At the HSE06@PBE level, a (0 0 1) slab of anatase hafnium dioxide [I41/amd, #141] (10.5 Å thick) shows a CBM depth below vacuum of 1.64 eV. In the lab, HfO2 (phase not stated) shows an electron affinity of 2.5 eV.
According to PBE+D3(BJ), a (1 1 0) slab of lithium arsenide [Fm-3m, #225] (19.5 Å thick) has a CBM depth below vacuum of 2.75 eV.
According to PBE+D3(BJ), a sheet of Ga2SeS [P-3m1] (2 layers) has a CBM depth below vacuum of 3.77 eV.
At the PBE+D3(BJ) level, a (1 0 0) slab of rutile germanium oxide (11.1 Å thick) shows a CBM depth below vacuum of 6.21 eV.
At the GGA-PBE level, a (11-20) slab of aluminium oxide [R-3, #148] (9.7 Å thick) shows a CBM depth below vacuum of 3.67 eV. Experimentally, Al2O3 (phase not stated) has an electron affinity of 1.35 eV.
At the DFT-LDA level, the (100) surface of Mg3ZnO4 [I4/mmm] (8.5 Å film) shows a CBM depth below vacuum of 2.58 eV.
According to GGA-PBE, the (001) surface of karrooite (MgTi2O5) [Cmcm] (15.2 Å film) has a CBM depth below vacuum of 3.94 eV.
According to DFT-LDA, a (1 0 0) slab of güggenite (MgCu2O3) (8.0 Å thick) has a CBM depth below vacuum of 4.66 eV.
At the HSE06@PBE level, a (0 1 0) slab of LiLa2TaO6 [P21/c, #14] (5.8 Å thick) shows a CBM depth below vacuum of 1.48 eV.
According to GGA-PBEsol, a sheet of Ga3Te2S has a CBM depth below vacuum of 3.61 eV.
At the DFT-LDA level, a sheet of skippenite (Bi2Se2Te) [R-3m] (3 layers) shows a CBM depth below vacuum of 5.01 eV.
According to HSE06@PBE, a (11-20) slab of α-NaFeO2-type potassium bismuth sulfide (8.3 Å thick) has a CBM depth below vacuum of 2.25 eV.
At the HSEsol level, a (1 1 0) slab of aluminum antimonide [F-43m, #216] (13.1 Å thick) shows a CBM depth below vacuum of 4.12 eV. When it is measured, the electron affinity is 3.6 eV ((110) face, photoelectric threshold minus the band gap).
At the SCAN level, the (100) surface of In2AlAs2Sb [Imm2] (8.7 Å film) shows a CBM depth below vacuum of 3.90 eV.
According to AM05, a (11-20) slab of antimony arsenide [R3m, #160] (10.1 Å thick) has a CBM depth below vacuum of 4.36 eV.
According to GGA-PBEsol, the (110) surface of tetragonal GeS2 [I-42d] (7.9 Å film) has a CBM depth below vacuum of 4.68 eV.
According to vdW-DF2, a (0 1 0) slab of CdSb-type zinc monoarsenide (3.7 Å thick) has a CBM depth below vacuum of 3.73 eV.
According to HSE, a 2D slab of ordered W0.5Mo0.5S2 (remark: doubtful: the step to a band edge, which was taken from another method's bands, may not hold here) has a CBM depth below vacuum of 5.90 eV.
According to GGA-PBEsol, a (0001) slab of CaMg2Bi2 [P-3m1, #164] (7.6 Å thick) has a CBM depth below vacuum of 3.19 eV.
According to WC, a (1 1 0) slab of chalcopyrite copper gallium selenide [I-42d, #122] (5.9 Å thick) has a CBM depth below vacuum of 4.66 eV. Measurements on CuGaSe2 (I-42d) find an electron affinity of 4 eV.
At the PBEsol+D3(BJ) level, a (11-20) slab of ordered ZnSe0.5Te0.5 [P3m1, #156] (4.2 Å thick) shows a CBM depth below vacuum of 3.11 eV.
According to r2SCAN+D4, a (1 0 0) slab of ordered In0.5Ga0.5Sb [Pmn21, #31] (8.9 Å thick) has a CBM depth below vacuum of 3.78 eV.
At the PBE+D3(BJ) level, a 2D slab of Sb6STe8 [C2/m, #12] (N = 2 layers) shows a CBM depth below vacuum of 4.32 eV.
According to HSE, the (100) surface of InGaAlAs3 [Imm2] (4.2 Å film) has a CBM depth below vacuum of 3.46 eV.
At the GGA-PBE level, a (0 0 1) slab of Al4GeO8 [C2/m, #12] (22.7 Å thick) shows a CBM depth below vacuum of 4.58 eV.
At the HSE level, a 2D slab of BiSbSe2Te shows a CBM depth below vacuum of 4.73 eV.
According to HSE06@PBE, a (11-20) slab of ordered In0.5Ga0.5N [R3m, #160] (8.5 Å thick) has a CBM depth below vacuum of 4.64 eV.
At the DFT-LDA level, a 2D slab of ordered GaTe0.5Se0.5 [P63mc, #186] (1 ML) (remark: doubtful) shows a CBM depth below vacuum of 4.50 eV.
According to r²SCAN, a 2D slab of CdP2SnS6 [R-3, #148] (N = 2 layers) has a CBM depth below vacuum of 3.87 eV.
At the GGA-PBE level, a (0 0 1) slab of TiGe2O6 [C2, #5] (5.9 Å thick) shows a CBM depth below vacuum of 5.00 eV.
At the RPBE level, a tin substitutional on titanium (Sn_Ti) in a sheet of titanium(III) chloride (25% Sn doping) shows a CBM depth below vacuum of 5.20 eV.
According to GGA-PBE, a 2D slab of 2H-tungsten telluride [P63/mmc, #194] (N = 2 layers) has a CBM depth below vacuum of 3.52 eV.